Simulation summary

Sr3MoO6 in R-3, rhombohedral
functional: r2SCAN
computed band gap: 2.91 eV

Lu2Mo3O12 (lutetium molybdate) in C2/c, monoclinic
functional: HSE06
computed band gap: 4.54 eV

ordered MgGe0.5Si0.5N2 in Pmn21, orthorhombic
functional: r2SCAN
computed band gap: 3.04 eV

Na4Ba3As4 in Immm, orthorhombic
functional: HSE06
computed band gap: 0.54 eV

MgGa2GeN4 in Pmn21, orthorhombic
functional: DD-r2SCANH with spin-orbit coupling
computed band gap: 4.23 eV

La6MoO12 in R-3, rhombohedral
functional: HSE06
computed band gap: 3.69 eV

Sc2NiSi3 in P21/m, monoclinic
functional: r2SCAN
computed band gap: 0.00 eV

MgCd2Te3 in Cc, monoclinic
functional: DD-r2SCANH with spin-orbit coupling
computed band gap: 2.26 eV

V2BC in Cmcm
functional: r2SCAN
computed band gap: 0.00 eV

Be15RuO16 in Cm, monoclinic
functional: HSE06
computed band gap: 3.34 eV

gamma-GeTe in Pnma
functional: HSE06+D3
computed band gap: 0.41 eV
observed: GeTe (amorphous): optical gap = 0.5 eV (300 K, photon energy where absorption coefficient is 100 cm-1, optical absorption)

ZrIrGe in Pnma, orthorhombic
functional: r2SCAN
computed band gap: 0.00 eV
observed: band gap = 0 eV (a metal, no gap)

ordered CuIn0.5Ga0.5Te2 in I-4, tetragonal
functional: evGW0
computed band gap: 0.99 eV
observed: CuIn0.5Ga0.5Te2 (alloy, I-42d): band gap = 1.27 eV (film, optical absorption)

Ti3Pd7 in P4/mmm, tetragonal
functional: r2SCAN
computed band gap: 0.00 eV

PdP4F12 in I-43m
functional: HSE06
computed band gap: 5.99 eV

cubic SrF2 in Fm-3m
functional: HSE06
computed band gap: 9.02 eV

BaAg2GeS4 in I-42m, tetragonal
functional: an optimally tuned hybrid with spin-orbit coupling
computed band gap: 2.05 eV
observed: optical gap = 2.02 eV (at room temperature, by diffuse reflectance, on a polycrystalline sample)

Cd24ZnBe7Se32 in P-43m
functional: HSE06
computed band gap: 2.06 eV

Li4TiS4 in I-42m, tetragonal
functional: HSE06
computed band gap: 3.51 eV

CsCuO in Cmcm, orthorhombic
functional: HSE06
computed band gap: 2.20 eV

CsHoCdTe3 in Cmcm, orthorhombic
functional: HSE06
remark: 4f levels left out
computed band gap: 2.20 eV

Ag8Sn3RuTe4S8 in Fmm2
functional: r2SCAN+rVV10
computed band gap: 0.00 eV

SnIrO4 in P21/c, monoclinic
functional: r2SCAN
remark: without spin-orbit coupling
computed band gap: 0.13 eV

In3Al8SbP12 in P1, triclinic
functional: HSE06 with spin-orbit coupling
computed band gap: 0.68 eV